Computed values

Calculations on Sr3MnAsF5 (space group R-3m) with r²SCAN+U yield a bulk modulus B0 of 67 GPa. Calculations on TiTa7Fe4Ir6Sn8 (space group Pmm2) with DFT-r2SCAN yield a bulk modulus B0 of 180 GPa. With DFT-r2SCAN, we obtain for Y4Rh6PtGe6 (space group Im-3m) a bulk modulus B0 of 144 GPa. Calculations on La3Mg4Sb5O21 (space group C2) with r²SCAN+U yield a bulk modulus B0 of 156 GPa. With DFT-r2SCAN, we obtain for Ta2MoFe6 (space group P63/mmc) a bulk modulus B0 of 198 GPa. Calculations on YPtAl (space group P-6m2) with DFT-r2SCAN yield a bulk modulus B0 of 104 GPa. With DFT-r2SCAN, we obtain for ReIrAl4 (space group Cmmm) a bulk modulus B0 of 196 GPa. Calculations on VFeAu (space group P4/nmm) with DFT-PBEsol yield a bulk modulus B0 of 198 GPa. Calculations on CaAgAs (space group Pnma) with r²SCAN+rVV10 yield a bulk modulus B0 of 69 GPa. With DFT-r2SCAN, we obtain for WCrTc2 (space group Fm-3m) a bulk modulus B0 of 269 GPa. Calculations on calcium ferrite (space group P1) with DFT-r2SCAN yield a bulk modulus B0 of 95 GPa. In experiments on CaFe2O4 (Pnma), the bulk modulus is 181 GPa (synchrotron powder diffraction in a diamond anvil cell). Calculations on SrPb3Fe4O4(BO3)4 (space group Pm) with r²SCAN+U+rVV10 yield a bulk modulus B0 of 103 GPa. Calculations on ScIr3B2 (space group P6/mmm) with DFT-r2SCAN yield a bulk modulus B0 of 273 GPa. Calculations on Mn3Cu2Be11 (space group Pm-3m) with DFT-r2SCAN yield a bulk modulus B0 of 124 GPa. Calculations on CaCoC (space group P21/c) with DFT-r2SCAN yield a bulk modulus B0 of 109 GPa. Calculations on aluminum sulfide (space group R-3c) with DFT-PBEsol yield a bulk modulus B0 of 103 GPa. With DFT-r2SCAN, we obtain for NiPd2Se (space group Cmcm) a bulk modulus B0 of 127 GPa. With DFT-r2SCAN, we obtain for Ca2Pd5Au2Bi (space group P4/mbm) a bulk modulus B0 of 105 GPa. Calculations on Ac2O2Se (space group I4/mmm) with r²SCAN+rVV10 yield a bulk modulus B0 of 70 GPa. Calculations on Pd6SnGeSb (space group P-6) with DFT-r2SCAN yield a bulk modulus B0 of 148 GPa. Calculations on OsRe3O8 (space group Immm) with DFT-r2SCAN yield a bulk modulus B0 of 306 GPa. Calculations on SrGdMnRhO6 (space group P21) with r²SCAN+U yield a bulk modulus B0 of 179 GPa. With DFT-r2SCAN, we obtain for chalcopyrite CuAlS2 (space group I-42d) a bulk modulus B0 of 88 GPa. In the lab, it shows a bulk modulus of 99 GPa (300 K, X-ray diffraction under pressure). Calculations on NbWS4 (space group Pm) with r²SCAN+rVV10 yield a bulk modulus B0 of 57 GPa. With DFT-r2SCAN, we obtain for KMnC4Sb (space group Immm) a bulk modulus B0 of 58 GPa. Calculations on Ba8Mn3Os4WO24 (space group R-3m) with r²SCAN+U yield a bulk modulus B0 of 123 GPa. With DFT-r2SCAN, we obtain for Co6Al19 (space group C2/m) a bulk modulus B0 of 129 GPa. Calculations on Fe3TcO8 (space group C2) with DFT-r2SCAN yield a bulk modulus B0 of 75 GPa. With DFT-r2SCAN, we obtain for Mn4PbAs2 (space group R-3m) a bulk modulus B0 of 52 GPa. Calculations on Hf3TaFe8 (space group P3m1) with DFT-r2SCAN yield a bulk modulus B0 of 157 GPa. In the lab, Hf3TaFe8 (alloy, P63/mmc) shows a bulk modulus of 247 GPa (synchrotron X-ray diffraction to 10 GPa). With DFT-r2SCAN, we obtain for MnNb4Te4 (space group P4/m) a bulk modulus B0 of 16 GPa. Calculations on Nb12CrAl5C6 (space group P-62m) with DFT-r2SCAN yield a bulk modulus B0 of 177 GPa.